* rhombohedral WTa4 (R-3m, no. 166), -3% [11-20] uniaxial strain: hybrid DFT (HSE06) atomic volume 17.4 Å^3/atom
* rhombohedral Ga5P2AsSb2 (R3m, no. 160), same cell size and shape as In5P2AsSb2: hybrid DFT (HSE06) computed VBM–CBM gap 0.00 eV
* tetragonal ZrSiO4 (zirconium orthosilicate) (I41/amd, no. 141), biaxial ε∥ = +1.5%, (110) plane: r2SCAN+D3(BJ) atomic volume 11.0 Å^3/atom [lab value: unstrained ZrSiO4 (I41/amd): volume 10.94 Å³/atom (diffraction)]
* tetragonal GaTa8 (I4/mmm, no. 139): hybrid DFT (HSE06) density of states within about 0.2 eV of the Fermi energy 0.686 states/eV per atom
* monoclinic Cs3At2IBr3Cl3 (Cm, no. 8): r2SCAN+D3(BJ)-ATM CBM effective mass 1.03 m_e
* La5TiIn2N2 (I4/mmm): HISS atomic volume 24.8 Å^3/atom
* orthorhombic GaAl4N5 (Immm, no. 71): DFT (r2SCAN) (remark: without LO-TO splitting) highest-frequency Γ mode without LO–TO splitting 801 cm^-1
* trigonal Ir2Pt (P-3m1, no. 164): optB88-vdW density of states within about 0.2 eV of the Fermi energy 1.253 states/eV per atom, average vF 4.651 10⁵ m/s